r2SCAN+rVV10 run on ClO2F in P-1 finished: calculated least direct gap = 3.17 eV
PBE force theorem, mean field run on TiFe4Co5 in P4/m, transition: Curie finished: mean-field Curie temperature by the force theorem = 1893 K
HSE run on CsSrF3 in Im-3 finished: calculated least direct gap = 8.45 eV
PBE0 run on KIF4 in P4/mbm finished: net magnetic moment = 0.0 μB per atom
GGA-PBE run on LuPd2Si in Pnma finished: volume = 17 Å³ per atom
r²SCAN run on RbNa3Pt2C4 in P2_1/m finished: calculated least direct gap = 0.65 eV
an optimally tuned hybrid (PBE-based, with a spin-orbit correction) run on KAu3S2 in P-3m1 finished: calculated excess of the least direct gap over the band gap, by the optimally tuned hybrid = 0.51 eV
PBE+U run on BaCo2O4 in Ima2 finished: density = 4.84 g/cm³
HSE run on MgBeF4 in I4_1/amd finished: volume = 10 Å³ per atom
an independent-particle absorption spectrum with spin-orbit coupling (PBE, with HSE06's shift) run on demicheleite-(Cl) (BiSCl) in Pnma, gap: HSE06, wavelength: 900, thickness: 500 finished: calculated height of the onset of absorption above the band gap with spin-orbit coupling = 0.35 eV, spread of the onset of absorption between polarisations with spin-orbit coupling = 0.10 eV, absorption coefficient at 900 nm with spin-orbit coupling = 0.00 per μm, limiting solar efficiency of a film 500 nm thick with spin-orbit coupling = 15.6 %, refractive index at 900 nm with spin-orbit coupling = 3.04, birefringence at 900 nm with spin-orbit coupling = 0.297
r2SCAN+rVV10 run on LiCaAs in Pnma finished: shear modulus = 12 GPa, Young's modulus = 30 GPa
r²SCAN run on scacchite (MnCl2) finished: net magnetic moment = 0.0 μB per atom
r²SCAN run on MgRuCuGa in F-43m finished: net magnetic moment = 0.0 μB per atom
r2SCAN+rVV10 run on Li2SiTeO6 in P-31c finished: density = 4.38 g/cm³, cohesive energy = 4.83 eV/atom
r2SCAN+U run on Rb2MnV2O7 in C2/m (remark: the magnetic order is undecided) finished: net magnetic moment = 0.4 μB per atom
HSE run on LiTl2AuF6 in I4/mmm finished: calculated band gap = 2.9 eV
r2SCAN+U run on RbFeF5 in Cm (remark: the magnetic order is undecided) finished: net magnetic moment = 0.6 μB per atom
r2SCAN+rVV10 run on Bi2CuO4Br in P4/mbm finished: net magnetic moment = 0.0 μB per atom
HSE run on gamma-CuBr in F-43m finished: calculated band gap = 2.2 eV [experiment: band gap 2.94 eV (298 K)]
r²SCAN run on KAg2AsO4 in I-42m finished: density = 5.35 g/cm³, energy above competing phases = -12 meV/atom, cohesive energy = 3.75 eV/atom
vdW-DF3-opt2 run on TlBiO2Br2 in Pmmn finished: net magnetic moment = 0.0 μB per atom
r2SCAN+rVV10 run on KNiCl3 in Imma finished: volume = 22 Å³ per atom [experiment: KNiCl3 (P63cm): volume 23.80 Å³/atom (diffraction)]
r²SCAN run on MoCoBe in Cmcm finished: largest atomic moment = 1.62 μB, magnetisation = 0.64 T, size of the spin polarisation at Fermi level = 39 %, lead of parallel spins over the best other order = 59.8 meV per magnetic atom
HSE run on Mg2TcO4 in Imma finished: calculated band gap = 3.2 eV